Compound; Symmetry; Case; Method; Magnetic moment [μB/atom]; experiment
HfVSSe3; #156; uniaxial [1-100] strain of -0.5%; PBE+D3(BJ); 0.2; -
K3Mn2NiO6; P-1; -; r2SCAN; 0.6; -
barium vanadium manganese oxide Ba6VMn3O14; #38; -; r2SCAN; 0.4; -
ScCo4Si; P-6m2; -; PBEsol; 0.7; -
lanthanum ruthenium aluminum oxide La2RuAlO6; #123; -; HSEsol; 0.1; -
hcp Ni; -; -; LDA; 0.6; Ni (Fm-3m): saturation moment per atom 0.606 μB (extrapolated to 0 K)
lanthanum chromium germanide LaCrGe3; #194; -; WC; 0.2; saturation moment per atom 0.25 μB (hexagonal)
TlInVO4; P-3m1; -; PBE+U; 0.0; -
Eu2Co12Si7; P-6; -; PBE+U; 0.5; -
tetrataenite (NiFe); -; +3% biaxial strain parallel to (110); PBEsol; 1.6; unstrained Fe0.5Ni0.5 (alloy, Fm-3m): saturation moment per atom 1.65 μB (magnetisation)
intermetallic Fe2Co5Pd3; #156; -; LDA; 1.3; -
manganese platinum nickel antimonide Mn3PtNi2Sb3; #156; -; PBE; 1.3; -
cesium mercury nickel fluoride Cs4HgNi3F12; #166; -; r2SCAN; 0.3; -
MnFe3B4; Pm; +1% biaxial strain in the (001) plane; PBEsol; 0.7; -
AsVTe4; #65; at 0.5 GPa; PBEsol; 0.1; -
titanium vanadium tin selenide Ti2VSnSe8; #164; -; r2SCAN; 0.1; -